{"formula": "La2 Mo1 N2 O2", "sg": "#187", "xc": "MACE-MPA-0 (machine-learned potential)", "lowest optical phonon at the zone centre (negative if imaginary) [cm⁻¹]": 11.15}
{"formula": "3C-silicon carbide", "sg": "#216", "case": "-1.2% uniaxial deformation along [001]", "xc": "EDIP (force field)", "lowest optical phonon at the zone centre (negative if imaginary) [cm⁻¹]": 1087}
{"formula": "PZT 50/50", "sg": "#99", "case": "-1% uniaxial deformation along [110]", "experiment": "PbZr0.5Ti0.5O3 (alloy, P4mm): refractive index = 2.54 (film, ellipsometry at 633 nm); PbZr0.5Ti0.5O3 (perovskite, P4mm): electronic permittivity = 5.64 (film, spectroscopic ellipsometry)", "xc": "DFT-PBEsol", "lowest optical phonon at the zone centre (negative if imaginary) [cm⁻¹]": 25.52, "mean electronic relative permittivity": 6.705, "long-wavelength refractive index (mean over directions)": 2.589}
{"formula": "CaF2-type cobalt disilicide", "case": "biaxially strained by +1.5% in the (001) plane", "xc": "DFT-PBEsol", "lowest optical phonon at the zone centre (negative if imaginary) [cm⁻¹]": 321.7}
{"formula": "cadmoselite (cadmium selenide)", "case": "+1.5% biaxial strain in (0001), no Poisson relaxation", "xc": "SevenNet-0+D3(BJ) (machine-learned potential)", "lowest optical phonon at the zone centre (negative if imaginary) [cm⁻¹]": 34.46}
{"formula": "Br1 Cd1 Hg1 P1", "sg": "#25", "case": "+0.5% uniaxial deformation along [010]", "xc": "DFT-PBEsol", "lowest optical phonon at the zone centre (negative if imaginary) [cm⁻¹]": 50.90}
{"formula": "CdZn3S3Se", "sg": "Cm", "xc": "Stillinger-Weber (force field)", "lowest optical phonon at the zone centre (negative if imaginary) [cm⁻¹]": 93.57}
{"formula": "Gd1 Pt5", "sg": "#191", "xc": "PET-OMat-S (machine-learned potential)", "lowest optical phonon at the zone centre (negative if imaginary) [cm⁻¹]": 22.23}
{"formula": "potassium bismuthate", "sg": "#221", "case": "constrained to the KNbO3 lattice", "xc": "DFT-PBE", "lowest optical phonon at the zone centre (negative if imaginary) [cm⁻¹]": 104.4}
{"formula": "Cd2 Hg1 S3", "sg": "#156", "case": "biaxially strained by +1% in the (0001) plane", "xc": "PET-OMAD-S (machine-learned potential)", "lowest optical phonon at the zone centre (negative if imaginary) [cm⁻¹]": 26.73}
{"formula": "Mg3 O4 Zn1", "sg": "#221", "case": "at 10 GPa", "xc": "DFT (LDA)", "lowest optical phonon at the zone centre (negative if imaginary) [cm⁻¹]": 195.8, "mean electronic relative permittivity": 3.620}
{"formula": "Au2InAl3", "sg": "Fmm2", "xc": "MACE-MPA-0 (machine-learned potential)", "lowest optical phonon at the zone centre (negative if imaginary) [cm⁻¹]": 19.83}
{"formula": "Mg3 N1 Zn1", "sg": "#221", "xc": "PET-OMat-S (machine-learned potential)", "lowest optical phonon at the zone centre (negative if imaginary) [cm⁻¹]": 145.1}
{"formula": "ThO2", "sg": "I41/amd", "experiment": "ThO2 (Fm-3m): electronic permittivity = 4.3 (square of refractive index above lattice frequencies); ThO2 (fluorite, Fm-3m): refractive index = 2.18 (single crystal, at 390 nm, 300 K, spectroscopic ellipsometry)", "xc": "DFT-r2SCAN", "lowest optical phonon at the zone centre (negative if imaginary) [cm⁻¹]": 96.63, "mean electronic relative permittivity": 3.600, "long-wavelength refractive index (mean over directions)": 1.897, "birefringence (extraordinary less ordinary index)": 0.058}
{"formula": "WRu3O8", "sg": "Cmmm", "xc": "MACE-MPA-0 (machine-learned potential)", "lowest optical phonon at the zone centre (negative if imaginary) [cm⁻¹]": 122.6}
{"formula": "C2 Lu1 Nb1", "sg": "#166", "xc": "PET-OMat-S (machine-learned potential)", "lowest optical phonon at the zone centre (negative if imaginary) [cm⁻¹]": 122.3}